Simulation summary

crystal, symmetry, method, computed Eg (DD-RSH-CAM) [eV], observed
tin(II) iodide (SnI₂), P-3m1, DD-RSH-CAM, 2.44, SnI2 (C2/m): band gap 2.4 eV
beryllium telluride (BeTe), F-43m, DD-RSH-CAM, 2.91, band gap 2.7 eV (zincblende)